DFT results

CuTlSe₂ [I4̄2d, tetragonal], (110) face, thickness t = 6.2 Å
functional: r2SCAN meta-GGA
electron affinity: 4.76 eV

Cd₂PI [P3m1, trigonal], (112̄0) face, thickness t = 8.7 Å
functional: HSE06@PBE
electron affinity: 3.69 eV

orthorhombic tridymite (silica) [C222₁, orthorhombic], (110) face, thickness t = 8.8 Å
functional: DFT (PBE)
electron affinity: 4.41 eV
experimental value: SiO2 (phase not stated): electron affinity = 0.9 eV

hexagonal zinc telluride [P6₃mc, hexagonal], (101̄0) face, thickness t = 7.4 Å
functional: DFT (PBEsol)
electron affinity: 3.45 eV
experimental value: ZnTe (F-43m): electron affinity = 3.53 eV

brookite titanium dioxide, (010) face, thickness t = 9.3 Å
functional: HSEsol
electron affinity: 4.97 eV
experimental value: TiO2 (rutile, P42/mnm): electron affinity = 4 eV

MgHgS2 [R3m], (11-20) surface, 4.1 Å film
functional: DFT-LDA
electron affinity: 3.81 eV

fergusonite yttrium niobate [C2/c, monoclinic], (110) face, thickness t = 4.8 Å
functional: optB88-vdW
electron affinity: 2.57 eV

CdO [Fm-3m], (001) surface, 18.8 Å film
functional: r2SCAN meta-GGA
electron affinity: 4.78 eV

GaAlPSb [P3m1, trigonal], (112̄0) face, thickness t = 6.1 Å
functional: HSE06+D3(BJ)
electron affinity: 4.41 eV

cubic barium chloride [Fm3̄m, cubic], (110) face, thickness t = 15.5 Å
functional: DFT (PBEsol)
electron affinity: 1.42 eV

MgCdO2 [P4/mmm], (110) surface, 9.2 Å film
functional: DFT (PBE)
electron affinity: 3.83 eV

ordered Ga₀.₅Al₀.₅N, (110) film, film thickness ~8 Å, {100}-oriented with respect to the parent cubic axes
functional: WC
electron affinity: 3.42 eV